Calculated properties

DFT-r2SCAN run on orthorhombic AuKRbAs in Ama2, no. 40 (remark: doubtful) finished: static dielectric constant = 11.7
DFT-HSE06 run on tetragonal InHfSc2C in P4/mmm, no. 123, +1% uniaxial strain along [110] finished: lowest optical phonon frequency at Γ (imaginary shown as negative) = 121.8 1/cm
PET-OMAD-S (machine-learned potential) run on tetragonal La2Mg3Ba in P4/mmm, no. 123, -3% uniaxial strain along [110] (remark: without LO-TO splitting) finished: ω_max(Γ) = 196 1/cm
PET-OMAD-S (machine-learned potential) run on Ba2ZrGeO6 in Fm-3m finished: modulus of rigidity (Hill average) = 97.89 GPa, E_VRH = 244.5 GPa, C11 = 275.2 GPa, C12 = 105.8 GPa, C44 = 107.8 GPa, νH = 0.249
DFT-PBEsol run on trigonal HgCd3Mg2Te6 in P3m1, no. 156 finished: bulk modulus = 40 GPa
DFT-r2SCAN run on rhombohedral SnInAlSrO6 in R3, no. 146, +2% biaxial strain in the (11-20) plane finished: cell volume per atom = 14.9 Å³/atom
optPBE-vdW run on hexagonal ZrO in P-62m, +1.6% uniaxial strain along [1-100] finished: near-Fermi-level density of states (DOS, window half-width ≈ 0.2 eV) = 0.052 states/eV per atom, E(ε) − E(0) = 2.753 meV atom⁻¹, stress along the uniaxial loading direction (positive for tension) = 4.216 GPa
DFT-HSE06 run on orthorhombic zirconium germanate (ZrGeO4) in Cmmm, no. 65, -0.8% biaxial strain in the (010) plane finished: cell volume per atom = 10.9 Å³/atom; vs experimental value: unstrained ZrGeO4 (I41/a): volume = 10.41 Å³/atom (diffraction)
DFT-PBEsol run on Mg2ZnCdPt2O8 in Imm2, -0.5% uniaxial strain along [010] finished: cell volume per atom = 11.5 Å³/atom
PET-MAD-S 1.6 (machine-learned potential) run on Ta2Mo2CN in P-3m1 finished: formation energy per atom = -0.42 eV per atom
LAK run on cubic ZnRu2W in Fm-3m, no. 225 finished: near-Fermi-level density of states (DOS, window half-width ≈ 0.2 eV) = 0.100 states/eV per atom
DFT-r2SCAN run on InCo2Cr Heusler alloy (remark: without LO-TO splitting) finished: ω_max(Γ) = 245 1/cm
HSEsol run on Zr3TiO8 in P-43m finished: calculated Eg^dir = 5.098 eV
MS0 run on orthorhombic Rb6Fr2TeSe3 in Fmm2, no. 42 finished: average electron effective mass = 0.33 m0
DFT-PBEsol run on orthorhombic Ti2CaO4 in Cmcm, no. 63 finished: near-Fermi-level density of states (DOS, window half-width ≈ 0.4 eV) = 0.410 states/eV per atom
optB88-vdW run on VMoSe3Te in P3m1 finished: near-Fermi-level density of states (DOS, window half-width ≈ 0.2 eV) = 0.315 states/eV per atom, near-EF spin polarization = -57.54 %, maximum site-projected spin moment = 0.873 μB
DFT-r2SCAN run on m-lanthanum niobate, +0.8% uniaxial strain along [001] finished: static dielectric constant = 22.1; vs experimental value: unstrained LaNbO4 (C2/c): static permittivity = 19.3 (ceramic, microwave frequency)
DFT-PBEsol run on cubic PdCu4La in F-43m, no. 216 finished: cell volume per atom = 15.0 Å³/atom
DFT-r2SCAN run on monoclinic NbTa3As4 in C2, no. 5 finished: modulus of rigidity (Hill average) = 101.5 GPa, E_VRH = 257.2 GPa, highest phonon frequency at q = 0 for the cell used in the calculation = 286.8 1/cm, NbAs–TaAs mixing energy (I41md endmembers as reference) = -1.690 meV atom⁻¹, νH = 0.267, longitudinal wave speed cL in a polycrystal = 5.355 km/s
rev-vdW-DF2 run on monoclinic Cu3SrBa2O6 in C2/m, no. 12 (remark: doubtful: the average over energy may be far from the value at the Fermi level itself, and can even change the other way) finished: near-Fermi-level density of states (DOS, window half-width ≈ 0.4 eV) = 0.275 states/eV per atom
DFT-PBEsol run on rhombohedral CrSbF6 in R-3, no. 148, +3% shear strain between [1-100] and [0001] finished: net spin moment = 0.38 μ_B/atom
DFT-PBEsol run on BaTiS3 in R-3c (remark: doubtful: the cell is unstable against strain in DFT) finished: C11 = 62.46 GPa, C12 = 128.6 GPa, C13 = 56.97 GPa, C33 = 122.1 GPa, C44 = 22.40 GPa
DFT-r2SCAN run on Mg2Cd2Se3S in P1 finished: average bond length from Se to its 4 closest atoms = 2.623 Å
DFT-PBEsol run on cubic Laves phase Ni2Gd finished: near-Fermi-level density of states (DOS, window half-width ≈ 0.2 eV) = 0.518 states/eV per atom, maximum site-projected spin moment = 6.956 μB
SevenNet-0 (machine-learned potential) run on orthorhombic Al3Au2IrTi2Hf in Amm2, no. 38 finished: cell volume per atom = 17.5 Å³/atom
SCAN run on Ta3Al5 in Fmm2 finished: cell volume per atom = 16.4 Å³/atom
DFT-r2SCAN run on Cs2KRbAu4Se4 in Imm2, +2% uniaxial strain along [100], other dimensions held finished: avg. NN distance rNN = 2.804 Å, distance from selenium to the closest atom in its first coordination shell = 2.432 Å, d_max from Se to its first coordination shell = 2.440 Å
DFT-r2SCAN run on half-Heusler PtTiGe in F-43m, no. 216, +2% uniaxial strain along [001] finished: E(ε) − E(0) = 2.544 meV atom⁻¹, stress along the uniaxial loading direction (positive for tension) = 2.374 GPa
MS1 run on monoclinic TaNb2 in C2/m, no. 12 finished: cell volume per atom = 17.7 Å³/atom
SevenNet-l3i5 (machine-learned potential) run on tetragonal Zn3BeTe4 in P-4m2, no. 115, +2.4% biaxial strain in the (100) plane, other dimensions held finished: E(ε) − E(0) = 10.51 meV atom⁻¹, mean in-plane stress σ∥ (positive = tensile) = 2.394 GPa
r²SCAN+SOC run on BaZrS3 in C2/m finished: formation energy per atom = -2.11 eV per atom
r²SCAN+rVV10+SOC run on tetragonal In2RhIr in P4/mmm, no. 123 finished: formation energy per atom = -0.33 eV per atom